Simulation summary

1. Fe (Fm-3m), at a pressure of 5 GPa: WC (remark: doubtful) density of states within about 0.2 eV of the Fermi level 1.585 states/eV per atom, mean Fermi velocity 3.811 10⁵ m/s
2. NiAl2 (Immm): r2SCAN density of states within about 0.2 eV of the Fermi level 0.263 states/eV per atom, mean Fermi velocity 7.608 10⁵ m/s
3. ScCdNi4 (F-43m), -2% uniaxial strain along [001]: r2SCAN density of states within about 0.2 eV of the Fermi level 0.619 states/eV per atom, energy relative to the unstrained cell 2.867 meV/atom, uniaxial stress, positive in tension -3.527 GPa
4. TiWC (Cm): PBEsol density of states within about 0.2 eV of the Fermi level 0.416 states/eV per atom, shear modulus (Hill average) 142.5 GPa, Young's modulus (Hill average) 364.2 GPa, Poisson's ratio (Hill average) 0.278, longitudinal speed of sound in a polycrystal 6.504 km/s, transverse speed of sound in a polycrystal 3.606 km/s
5. LaPd2GeSi (I4mm): HSE06 density of states within about 0.2 eV of the Fermi level 0.386 states/eV per atom, shear modulus (Hill average) 52.80 GPa, Young's modulus (Hill average) 138.2 GPa, elastic constant C11 192.8 GPa, elastic constant C12 62.65 GPa, elastic constant C13 97.09 GPa
6. TiSnS2Te2 (P3m1), on the lattice of ZrSnS2Te2: r²SCAN+D3(BJ)+SOC density of states within about 0.2 eV of the Fermi level 0.187 states/eV per atom
7. B19 TiAu (Pmma), -3% biaxial strain parallel to (100): PBEsol density of states within about 0.2 eV of the Fermi level 1.032 states/eV per atom, mean Fermi velocity 3.140 10⁵ m/s, spin polarisation near the Fermi level 12.65 %, largest spin moment on one atom 0.243 μB, energy relative to the unstrained cell 28.15 meV/atom, mean in-plane stress, positive in tension -9.737 GPa; vs experiment: unstrained TiAu (orthorhombic Pmma): ordered moment = 0.15 μB (for Ti, neutron diffraction)
8. GeTe (P3m1): r²SCAN+rVV10 density of states within about 0.2 eV of the Fermi level 0.116 states/eV per atom
9. LaIr2B2N (I4/mmm): optB88-vdW density of states within about 0.2 eV of the Fermi level 0.172 states/eV per atom
10. Sc2Te (I4/mmm), +1.5% biaxial strain parallel to (001): BEEF-vdW density of states within about 0.2 eV of the Fermi level 1.086 states/eV per atom, energy relative to the unstrained cell 3.399 meV/atom, mean in-plane stress, positive in tension 1.534 GPa
11. NbCo5 (F-43m), at 6 GPa: PBEsol+SOC density of states within about 0.2 eV of the Fermi level 1.628 states/eV per atom, largest spin moment on one atom 1.559 μB, largest orbital moment on one atom, in size 0.087 μB
12. Ba2PtAu (Amm2): HSE06 density of states within about 0.2 eV of the Fermi level 0.481 states/eV per atom, mean Fermi velocity 5.522 10⁵ m/s
13. ordered TiSi0.5Ge0.5 (P2/m): r2SCAN density of states within about 0.2 eV of the Fermi level 0.524 states/eV per atom, mean Fermi velocity 3.632 10⁵ m/s
14. TaW2Mo2 (I4/mmm): PBEsol+SOC density of states within about 0.2 eV of the Fermi level 0.364 states/eV per atom
15. FeCo3Pd2 (P2/m), using the FeCo3Ni2 cell parameters: mTASK density of states within about 0.2 eV of the Fermi level 0.599 states/eV per atom, spin polarisation near the Fermi level -63.97 %, largest spin moment on one atom 2.862 μB
16. TiRu2IrAl2 (Cmmm): r2SCAN density of states within about 0.2 eV of the Fermi level 0.344 states/eV per atom
17. α-Ta2C (P-3m1): AM05 density of states within about 0.2 eV of the Fermi level 0.240 states/eV per atom
18. VZnGa2 (P4/mmm): r²SCAN+SOC density of states within about 0.2 eV of the Fermi level 0.514 states/eV per atom, largest spin moment on one atom 1.240 μB, largest orbital moment on one atom, in size 0.027 μB
19. Si4C3Ge (P-43m), -0.5% biaxial strain in the (001) plane: r2SCAN density of states within about 0.2 eV of the Fermi level 0.113 states/eV per atom, energy relative to the unstrained cell 0.671 meV/atom, mean in-plane stress, positive in tension -1.643 GPa
20. Hf4CuGa (I422): LDA density of states within about 0.2 eV of the Fermi level 1.023 states/eV per atom
21. Co2Zn2Ge (P-3m1): HSE12 density of states within about 0.2 eV of the Fermi level 0.328 states/eV per atom
22. BaSrPtI (P21/m): HSE06 density of states within about 0.2 eV of the Fermi level 0.305 states/eV per atom
23. Ag4CuAl5 (P4/mmm): PBEsol density of states within about 0.2 eV of the Fermi level 0.367 states/eV per atom
24. ordered Sn0.5Ge0.5 (Cmcm), using the AlGe cell parameters: PBEsol density of states within about 0.2 eV of the Fermi level 0.448 states/eV per atom, mean Fermi velocity 11.57 10⁵ m/s, Drude plasma energy (mean over directions) 9.745 eV, resistivity times mean free path, ρλ (mean over directions) 7.236 10⁻¹⁶ Ω m²
25. YbNi2Si2 (I4/mmm): LDA density of states within about 0.2 eV of the Fermi level 0.577 states/eV per atom
26. LaScPt2Ga2 (P-3m1): HSE06 density of states within about 0.2 eV of the Fermi level 0.486 states/eV per atom
27. KAgSbCl6 (C2): MS1 (remark: doubtful: the average over energy may be far from the value at the Fermi level itself, and can even change the other way) density of states within about 0.2 eV of the Fermi level 0.604 states/eV per atom
28. NbPd4 (I4/m): MS2 density of states within about 0.2 eV of the Fermi level 0.771 states/eV per atom
29. SrLaIr4 (F-43m): PBEsol+SOC density of states within about 0.2 eV of the Fermi level 0.956 states/eV per atom
30. Nb2CN (Pmma): r²SCAN+SOC density of states within about 0.2 eV of the Fermi level 0.451 states/eV per atom
31. Pb3Ge5 (Amm2), using the Sn3Ge5 cell parameters: HSE06 density of states within about 0.2 eV of the Fermi level 0.087 states/eV per atom
32. MnFe2Co (I4/mmm): PBEsol (remark: doubtful) density of states within about 0.2 eV of the Fermi level 0.979 states/eV per atom, mean Fermi velocity 2.573 10⁵ m/s, spin polarisation near the Fermi level 4.82 %, shear modulus (Hill average) 137.9 GPa, Young's modulus (Hill average) 331.3 GPa, elastic constant C11 291.6 GPa